DFT results

The (010) facet of güggenite (MgCu2O3) (9.5 Å film) was studied in GGA-PBE (remark: doubtful), where its magnetic moment per atom equals 0.12 μB per atom. Within r²SCAN, D019 MoCo3 (P6_3/mmc, No. 194) is found to have a magnetic moment per atom of 0.47 μB per atom. Within MS2, Na2RuO3 (C2/m, No. 12) is found to have a magnetic moment per atom of 0.33 μB per atom. ZrVS2Se2 (Pm) was studied in vdW-DF2, where its magnetic moment per atom equals 0.18 μB per atom. Within r²SCAN, the (0001) facet of Co3Ru (P6_3/mmc, No. 194) (4.0 Å film) is found to have a magnetic moment per atom of 1.69 μB per atom. Within DFT-LDA, a (10-10) film of PtCrSb2 (about 7 Å thick) is found to have a magnetic moment per atom of 0.77 μB per atom. As measured, LaFeO3 (orthorhombic perovskite, Pnma) has a saturation moment per atom of 0.0088 μB (single crystal, in a saturating field, weak ferromagnetic moment of canted antiferromagnet, bulk). rhombohedral LaFeO3 was studied in GGA-PBEsol, where its magnetic moment per atom equals 0.67 μB per atom. A freestanding sheet of FeOCl (Pmmn, No. 59) (3 layers) was studied in r²SCAN (remark: not the ground state), where its magnetic moment per atom equals 1.67 μB per atom. The (110) facet of B2 CoFe (Pm-3m, No. 221) (8.0 Å film) was studied in revPBE, where its magnetic moment per atom equals 2.28 μB per atom. Within GGA-PBEsol, the (11-20) facet of CoAl (R-3m, No. 166) (6.8 Å film) is found to have a magnetic moment per atom of 0.40 μB per atom. Within LDA+U, a freestanding sheet of GeCrTe3 (R-3, No. 148) (1 layer) is found to have a magnetic moment per atom of 0.60 μB per atom. Within GGA-PBEsol, the (001) facet of Ti2CrN3 (Immm, No. 71) (8.8 Å film) is found to have a magnetic moment per atom of 0.34 μB per atom. As measured, Ni (Fm-3m) has a saturation moment per atom of 0.615 μB. Within GGA-PBE, Ni is found to have a magnetic moment per atom of 0.67 μB per atom. Within GGA-PBE, the (11-20) surface of FePt2Ni4 (R-3m) (6.6 Å film) is found to have a magnetic moment per atom of 0.96 μB per atom. Within DFT-LDA, the (110) facet of L10-ordered MnGa (7.5 Å film) is found to have a magnetic moment per atom of 1.18 μB per atom. Within r2SCAN0, Ni2HfTiO6 (R3, No. 146) is found to have a magnetic moment per atom of 0.40 μB per atom. A film, in (11-20) orientation, of VN (about 8 Å thick, with Ti for the outermost V) was studied in GGA-PBEsol, where its magnetic moment per atom equals 0.13 μB per atom. In the lab, Fe3Co (phase not stated) shows a saturation moment per atom of 2.5 μB (approximate peak value of Fe-Co alloys near this composition). Fe3Co (Pmma) was studied in GGA-PBEsol, where its magnetic moment per atom equals 2.27 μB per atom. The (110) facet of Heusler Co2FeSi (4.0 Å film) was studied in DFT-LDA, where its magnetic moment per atom equals 1.23 μB per atom. Within revPBE, the (111) surface of Co (Fm-3m) (8.0 Å film) is found to have a magnetic moment per atom of 1.67 μB per atom. In the lab, Co0.75Mn0.25B (alloy, Pnma) shows a saturation moment per atom of 0.2646 μB (VSM). MnCo3B4 (Pm, No. 6) was studied in GGA-PBEsol, where its magnetic moment per atom equals 0.22 μB per atom. A (110) film of FeRh (about 10 Å thick, with Mn for the outermost Fe) was studied in GGA-PBE, where its magnetic moment per atom equals 2.18 μB per atom. The (110) facet of tetrataenite (NiFe) (8.9 Å film) was studied in vdW-DF2, where its magnetic moment per atom equals 1.71 μB per atom. B2 MnPd (Pm-3m) was studied in LDA (VWN) (remark: not the ground state), where its magnetic moment per atom equals 2.17 μB per atom. L12 NiPd3 was studied in r²SCAN (remark: doubtful), where its magnetic moment per atom equals 0.52 μB per atom. Within DFT-LDA, Fe2SeTe (P-6m2, No. 187) is found to have a magnetic moment per atom of 1.22 μB per atom. The (001) facet of Mn2Co (Fmmm, No. 69) (6.0 Å film) was studied in GGA-PBEsol (remark: doubtful), where its magnetic moment per atom equals 1.77 μB per atom. Within GGA-PBE, a film, in (001) orientation, of MgMnGe (about 13 Å thick, with Al for the outermost Mg) is found to have a magnetic moment per atom of 0.73 μB per atom. Co3Ag3Cu3InPd2 (P3m1, No. 156) was studied in GGA-PBE, where its magnetic moment per atom equals 0.41 μB per atom. Within GGA-PBEsol, Rb2KCrF6 (Fm-3m) is found to have a magnetic moment per atom of 0.30 μB per atom. Within WC, the (0001) facet of Fe2O3 (R-3c, No. 167) (8.9 Å film) is found to have a magnetic moment per atom of 1.12 μB per atom. CoNi4Al5 (P4/m, No. 83) was studied in GGA-PBE, where its magnetic moment per atom equals 0.03 μB per atom.